{"compound": "SnRb2F6", "space_group": "P-3m1, no. 164", "system": "(10-10) face, 21.4 Å film", "method": "LDA", "ionization energy [eV]": 7.5}
{"compound": "CuAl2", "space_group": "C2/m, no. 12", "system": "(100) face, 6.7 Å film", "method": "PBE", "density of states within about 0.2 eV of the Fermi level [states/eV per atom]": 0.505}
{"compound": "marcasite FeTe2", "system": "(010) face, 15.4 Å film", "method": "PET-MAD-S 1.6 (machine-learned potential)", "surface energy [J/m²]": 0.8}
{"compound": "Mn2RuGe", "space_group": "F-43m", "method": "PBEsol", "remark": "doubtful", "lattice constant a [Å]": 5.819, "density [g/cm³]": 9.557, "mean distance to the nearest neighbour [Å]": 2.520, "mean distance from Ge to its 8 nearest neighbours [Å]": 2.520}
{"compound": "As2Se3", "space_group": "C2/m, no. 12", "method": "PBE+D3(BJ)", "volume [Å³ per atom]": 23, "experiment": "volume = 23.13 Å³/atom (diffraction)"}
{"compound": "w-BN", "space_group": "P6_3mc, no. 186", "system": "(11-20) face, 12.7 Å film", "method": "SevenNet-0 (machine-learned potential)", "surface energy [J/m²]": 2.4}
{"compound": "BiSbSe2Te", "space_group": "P2/m", "system": "sheet, 1 layer", "method": "HSE06@PBE", "calculated smallest direct gap [eV]": 1.682, "experiment": "bulk BiSbSe2Te (tetradymite solid solution, R-3m): band gap = 0.3 eV (77 K, scanning tunneling spectroscopy)"}
{"compound": "In2SeS", "space_group": "Pmn2_1, no. 31", "system": "neutral V(In) (next to 1 In and 3 Se), 32-atom cell", "method": "PBEsol", "mean outward shift of the defect site's first shell of neighbours [Å]": -0.345, "largest shift of a host atom [Å]": 1.251}
{"compound": "BaS", "space_group": "P63/mmc", "system": "(11-20) surface, 8.7 Å film", "method": "MACE-MPA-0 (machine-learned potential)", "surface energy [J/m²]": 0.5}
{"compound": "BaSbCl", "space_group": "Cc, no. 9", "system": "(010) face, 5.3 Å film", "method": "HSE06", "remark": "doubtful: the cells may differ in a second way, such as a distortion that only some of them made, so their differences needn't come from the stated change", "electron affinity [eV]": 3.8}
{"compound": "Cd4S2SeTe", "space_group": "R3m, no. 160", "system": "neutral V(Te), 32-atom cell, from the pure elements", "method": "PBEsol", "formation energy [eV]": 1.9}
{"compound": "Zr2HfN3", "space_group": "P-3m1, no. 164", "method": "SevenNet-0 (machine-learned potential)", "remark": "without LO-TO splitting", "highest zone-center phonon [cm⁻¹]": 489}